Computed values

compound; space group; case; method; remark; average volume per atom [Å3/atom]; lab value
ordered In0.5Ga0.5Te; #186; -; PET-OMAD-S+D3(BJ) (machine-learned potential); -; 30.3; -
CuAu-I ordered In0.5Ga0.5As; -; -; vdW-DF2; -; 29.4; -
Hf1 Se4 Sn1; #164; -; optB88-vdW; -; 26.7; -
Mn2SeTe; C222; +2% uniaxial strain along [001]; MACE-MPA-0+D3(BJ) (machine-learned potential); doubtful; 28.2; -
HfZrS2Se2; C2; C2 order with 50% unlike pairs; PBE; -; 32.5; -
C1 Ge4; #74; -; LDA; -; 18.4; -
Sn1 Te4 Zr1; #82; -; LDA; -; 35.3; -
Co2 Pd1 Pt1; #12; -; MACE-MPA-0 (machine-learned potential); -; 13.6; -
Ag1 Al1 S1 Se1; #24; -; MACE-MPA-0 (machine-learned potential); -; 23.5; -
Mg1 O6 Zn5; #146; at 4 GPa; optB88-vdW; -; 11.9; -
Cr1 Mn2 N1 Sc1; #123; -; PBE; doubtful; 11.8; -
Ge1 Nb2 Si3 W2; #25; -; PET-OMAD-S (machine-learned potential); -; 15.4; -
BaCaHf2O6; P4/mmm; at 10 GPa; r²SCAN; -; 13.3; -
beta-tritin tetranitride; -; -; SevenNet-0 (machine-learned potential); -; 17.4; -
ordered Ge0.5Si0.5O2; #12; -; r²SCAN; -; 9.4; -
Ba2 O6 Sn1 Zr1; #123; -; rigid-ion Morse (force field); -; 14.4; -
Co6 Ge4 Hf1 Si2; #187; -2% biaxial strain in the (11-20) plane; PBEsol; -; 12.0; -
ordered Al0.75Ga0.25N; #156; at 4.5 GPa; PBE; -; 10.7; -
Cu2 Ga1 O4 Sc1; #164; -; MACE-MPA-0 (machine-learned potential); -; 12.4; -
Nb1 Si2 Tl1; #186; -; PBE; -; 20.4; -
Al2 O6 Pb1 Sn1; #123; -; SCAN; -; 10.2; -
Co4 Ru1 Si10; #166; +3% uniaxial strain along [0001]; PBE; -; 13.4; -
AlBNP; P-6m2; -; RPBE+D3; -; 14.5; -
Se4 Ta1 W1; #187; -; rev-vdW-DF2; -; 21.3; -
strontium aluminum niobate; #123; -; MACE-MPA-0 (machine-learned potential); -; 12.5; -
Hf1 S1 Se1; #160; -; PET-MAD-S 1.6 (machine-learned potential); -; 24.5; -
B5 La1 P1; #99; -; MACE-MPA-0 (machine-learned potential); -; 11.9; -
beta-disilver telluride; -; -; MACE-MPA-0 (machine-learned potential); -; 23.5; volume 22.61 Å³/atom (diffraction)
ordered Sn0.375Si0.125Ge0.5; #215; -; rev-vdW-DF2; -; 27.6; -
Hg1 Se1 Te3 Zn3; #160; -; PBEsol; -; 28.2; -
fcc palladium; -; -; PW91; -; 15.4; volume 14.75 Å³/atom (diffraction)
rock-salt stannous telluride; -; -; PBE; -; 33.2; volume 31.11 Å³/atom (diffraction)